First-principles data

* O4 Ti1 V1 (P$\bar{4}$2$_1$m), biaxially strained by -3% in the (100) plane: MACE-MPA-0 (machine-learned potential) volume 10.3 Å³/atom
* Ga4 Mg3 N8 Zn3 (C2): PBE0 calculated band-gap energy 3.05 eV
* HfTiO$_4$ (hafnium titanate) (Pmn2$_1$), biaxially strained by +1.5% in the (001) plane: PET-OMAD-S (machine-learned potential) volume 18.6 Å³/atom
* HfZrO$_4$ (HZO) (Pc): DFT-PBEsol directionally averaged hole effective mass (harmonic mean) 1.918 m_0
* full-Heusler Co$_2$FeGe: PW91 net magnetization 1.37 μ_B/atom; vs measured: net moment = 1.44 μB/atom
* WAlCrN3 (R32): DFT-PBEsol volume 8.9 Å³/atom
* 3R-molybdenum diselenide, biaxially strained by +1% in the (0001) plane: DFT (LDA) volume 19.5 Å³/atom
* Cr1 H1 Se2 (Cmcm): DFT-PBEsol density of states within about 0.2 eV of the Fermi energy 0.140 states/eV per atom, near-E$_F$ spin polarization 98.69 %, max. atomic spin moment m$_s$ 2.938 Bohr magnetons
* Mo1 Se1 Te1, two-dimensional structure, biaxial strain ε$_∥$ = +0.75%: rSCAN (remark: doubtful) EA 4.98 eV
* zinc blende gallium nitride (F$\bar{4}$3m): PET-MAD-S 1.6 (machine-learned potential) volume 11.4 Å³/atom; vs measured: GaN (P63mc): volume = 11.52 Å³/atom (diffraction)
* AlGa3N4 (P3m1), -0.75% uniaxial strain along [11-20]: GW (G0W0@PBE) calculated lowest direct bandgap 3.581 eV; vs measured: AlGa3N4 (alloy, P63mc): band gap = 3.95 eV (film, 106 nm, 300 K, spectroscopic ellipsometry)
* TaNbO4 (P21/c), -3% uniaxial strain along [100]: DFT-r2SCAN longest O–neighbour distance in the first coordination sphere 2.097 angstrom, average transverse strain 1.059 %
* SrGe2Si2 (P-3m1): rSCAN volume 23.0 Å³/atom
* YLuO3 (R32): DFT-PBEsol crystallographic density D$_x$ 7.461 g/cm3, average nearest-neighbor distance ⟨d$_{NN}$⟩ 2.200 angstrom, cell parameter a 5.689 angstrom, lattice parameter c 14.86 angstrom, average nearest-neighbor distance at the 6-coordinate Lu site 2.240 angstrom
* LiPtF6 (R-3), +1.5% biaxial strain in the (0001) plane, other dimensions held: PET-OMat-S (machine-learned potential) strain energy 0.473 meV atom⁻¹, mean biaxial stress (tension positive) 0.329 GPa
* Hf1 Se10 Ti4 (P$\bar{3}$m1): optB88-vdW volume 23.1 Å³/atom
* Br1 Cs2 P1 Rb2 (R$\bar{3}$m): DFT (LDA) (remark: doubtful: so small a gap may close between the k-points) calculated band-gap energy 0.02 eV
* C1 Cd2 Li4 S2 (P4/mmm), at 1.5 GPa: PBE+D3 (remark: doubtful) density of states within about 0.2 eV of the Fermi energy 0.217 states/eV per atom
* Co2 Ni1 P2 Rh1 (P$\bar{6}$2m): DFT (LDA) net magnetization 0.03 μ_B/atom
* alpha-tungsten trioxide (P4/nmm): DFT (LDA) (remark: doubtful) directionally averaged hole effective mass (harmonic mean) 1.655 m_0
* Si2 Ti1 Zr1 (Cmmm): vdW-DF-cx volume 16.2 Å³/atom
* As4 In5 N1 (I$\bar{4}$m2): PBE0 calculated band-gap energy 0.47 eV
* C1 Cr1 Hf1 N1 (R3m): SCAN net magnetization 0.69 μ_B/atom
* Al2 H8 K1 Rb1 (Cmmm): rVV10 CBM effective mass 0.42 m_0
* Ge1 Hf1 (Fm$\bar{3}$m): DFT-r2SCAN volume 19.8 Å³/atom
* CsCl-type ruthenium monosilicide, biaxially strained by -1.5% in the (110) plane: DFT-PBEsol crystallographic density D$_x$ 8.840 g/cm3, average nearest-neighbor distance ⟨d$_{NN}$⟩ 2.483 angstrom, shortest center-to-vertex distance in the Ru coordination polyhedron 2.483 angstrom, longest Ru–neighbour distance in the first coordination sphere 2.532 angstrom, (110) out-of-plane strain 1.415 %; vs measured: unstrained RuSi (β, B2, Pm-3m): density = 8.5 g/cm³
* MgCdSn2O6 (R3), at 10 GPa: DFT (LDA) (remark: doubtful) directionally averaged hole effective mass (harmonic mean) 1.970 m_0
* calcite-type iron borate, ferromagnetic (0001) sheets with alternating magnetization: DFT (LDA) volume 8.4 Å³/atom; vs measured: FeBO3 (R-3c): volume = 8.95 Å³/atom (diffraction)
* Ga2Se3 (P6122), at 4.5 GPa: PET-OMat-S (machine-learned potential) volume 23.3 Å³/atom; vs measured: Ga2Se3 (Cc) at ambient pressure: volume = 24.56 Å³/atom (diffraction)
* Cu3 Mg2 O5 (Imm2): DFT-PBEsol near-E$_F$ spin polarization 3.60 %, max. atomic spin moment m$_s$ 0.549 Bohr magnetons
* ferroelectric lithium tantalate (R3c), -0.5% [11$\bar{2}$0] uniaxial strain: DFT-PBEsol strain energy 0.230 meV atom⁻¹, σ (uniaxial, tension positive) -1.030 GPa
* In1 N2 Y1 (R$\bar{3}$m): DFT-PBEsol CBM effective mass 0.16 m_0